Simulation summary

Within r²SCAN, FeRuIn$_{2}$O$_{6}$ [R3] (on the lattice of Bi2RuFeO6) (remark: doubtful: the average over energy may be far from the value at the Fermi level itself, and can even change the other way) is found to have a near-Fermi-level density of states (DOS, window half-width ≈ 0.2 eV) of 0.583 states/eV per atom and a spin polarization near E$_{F}$ of 16.34 %.
Ni$_{3}$Co [P6$_{3}$/mmc] was studied in PET-OMat-S (machine-learned potential), where its structural energy difference relative to the R-3m form equals 15.63 meV/atom.
As measured, HfN (Fm-3m) has a volume of 11.53 Å³/atom (diffraction). HfN [P63/mmc] was studied in GGA-PBEsol, where its atomic volume equals 12 Å^3/atom.
Within GGA-PBE, ZnPtNa$_{2}$ [P4/mmm] is found to have a near-Fermi-level density of states (DOS, window half-width ≈ 0.2 eV) of 0.266 states/eV per atom.
CoBaKO$_{3}$ [Cmce] was studied in PBE+U, where its maximum local spin moment equals 2.860 μB.
NbTa$_{2}$Hf$_{3}$C$_{6}$ [C2/m] (-2% biaxial strain in the (001) plane) was studied in GGA-PBE, where its near-Fermi-level density of states (DOS, window half-width ≈ 0.4 eV) equals 0.274 states/eV per atom, its strain energy per atom equals 17.73 meV/atom and its mean in-plane stress σ$_{∥}$ (positive = tensile) equals -12.32 GPa.
Within GGA-PBEsol, ZrSi$_{3}$C$_{2}$Ge$_{2}$ [R3m] is found to have a lattice parameter a of 3.068 Å, a c of 43.74 Å, a mass density of 4.817 g/cc and a mean nearest-neighbor separation of 2.144 Å.
Within GGA-PBE, NbTaO$_{5}$ [I4mm] is found to have an atomic volume of 19 Å^3/atom.
Within PBE+D3(BJ), Re$_{2}$Mo$_{2}$S$_{5}$Se$_{3}$ [Pm] (+3% shear strain between [010] and [001]) (remark: doubtful: the cells may differ in a second way, such as a distortion that only some of them made, so their differences needn't come from the stated change) is found to have a mean nearest-neighbor separation of 2.428 Å, a minimum distance from Re to its nearest neighbors of 2.388 Å and a longest center-to-vertex distance in the Re coordination polyhedron of 2.543 Å.
Experiment gives AlLiO2 (P41212) at ambient pressure a volume of 10.43 Å³/atom (345 K, diffraction). α-AlLiO$_{2}$ (at 3 GPa) was studied in r2SCAN+D3(BJ), where its atomic volume equals 8 Å^3/atom.
Within r²SCAN, Th$_{2}$P$_{2}$SeS [P2$_{1}$/m] (at 3 GPa) is found to have a longest center-to-vertex distance in the P coordination polyhedron of 3.187 Å and a ΔV/V of -2.935 %.
ordered Hf$_{0.5}$Zr$_{0.5}$O$_{2}$ [P-4m2] was studied in HSE06+D3(BJ), where its calculated E$_{g}$^dir equals 6.060 eV.
Mg6SeSTe4 [C222] was studied in PBE+D3(BJ), where its effective mass of electrons equals 0.21 m_0.
Within GGA-PBEsol, Zn$_{2}$MgS$_{2}$Se [P3m1] is found to have a calculated VBM–CBM gap of 1.7 eV.
Ge$_{2}$SiN$_{4}$ [Pm] was studied in GGA-PBEsol (remark: doubtful), where its direction-averaged hole mass m$_{h}$ (harmonic mean) equals 5.188 m_0.
SnPd$_{3}$ [P-6m2] was studied in LDA, where its average Fermi velocity equals 3.918 10⁵ m/s.
When unstrained NaC (I41/acd) is measured, the volume is 18.01 Å³/atom (diffraction). NaC [I41/acd] (+0.75% biaxial strain in the (001) plane) was studied in PET-OMAD-S (machine-learned potential), where its atomic volume equals 18 Å^3/atom.
Within LDA, Sn3P4 [P63/m] is found to have an atomic volume of 28 Å^3/atom.
Within GGA-PBE, SnSi$_{5}$ [P3m1] (-0.5% biaxial strain in the (0001) plane) (remark: doubtful: the gap is so narrow that the bands may be crossed or inverted) is found to have a calculated E$_{g}$^dir of 0.386 eV.
In the lab, BaCl2 (Pnma) shows a volume of 29.24 Å³/atom (diffraction). BaCl$_{2}$ [Pnma] was studied in GGA-PBEsol, where its atomic volume equals 28 Å^3/atom.
α-Al$_{2}$O$_{3}$ [R-3c] (-2.4% biaxial strain in the (0001) plane) was studied in GLLB-SC, where its effective mass of electrons equals 0.43 m_0.
Bi$_{3}$AgNa$_{2}$S$_{6}$ [C2/m] (-0.5% biaxial strain in the (001) plane) was studied in r²SCAN, where its direction-averaged hole mass m$_{h}$ (harmonic mean) equals 0.514 m_0.
Within GGA-PBEsol, NbTi$_{3}$Hf$_{2}$N$_{6}$ [C2/m] is found to have an atomic volume of 10 Å^3/atom.
Within GGA-PBEsol, WTiN [P3m1] is found to have a B$_{0}$ of 274 GPa.
Pd$_{3}$Cr$_{2}$Na [Imma] was studied in GGA-PBE, where its heat of formation equals 0.1 eV per atom.
Within MACE-MPA-0 (machine-learned potential), Al$_{2}$GaAs$_{3}$ [Imm2] (-2.4% uniaxial strain along [100]) is found to have an atomic volume of 23 Å^3/atom.
YGaLuN$_{3}$ [Imm2] (at 9 GPa) was studied in GGA-PBE, where its atomic volume equals 12 Å^3/atom.
Within r²SCAN, Ni$_{2}$PdRuGe$_{4}$ [Pm] (-2.25% biaxial strain in the (001) plane) is found to have a near-Fermi-level density of states (DOS, window half-width ≈ 0.2 eV) of 0.296 states/eV per atom, a strain energy per atom of 11.37 meV/atom and a mean in-plane stress σ$_{∥}$ (positive = tensile) of -5.691 GPa.
Experiment gives unstrained K4ZnP2 (R-3m) a volume of 34.53 Å³/atom (diffraction). Within SevenNet-l3i5 (machine-learned potential), K4ZnP2 [#166] (biaxial ε_∥ = -0.5%, (0001) plane) is found to have an atomic volume of 35 Å^3/atom.
cubic CsO4Cl [F-43m] (+1% uniaxial strain along [110], other dimensions held) was studied in LDA (remark: doubtful), where its direction-averaged hole mass m$_{h}$ (harmonic mean) equals 2.716 m_0.
Within GGA-PBEsol, ordered Ge$_{0.75}$Si$_{0.25}$ [P3m1] (-1.5% biaxial strain in the (0001) plane) is found to have an atomic volume of 22 Å^3/atom.
Within r²SCAN, TiHf$_{2}$O$_{6}$ [P-3m1] is found to have an effective mass of electrons of 2.24 m_0.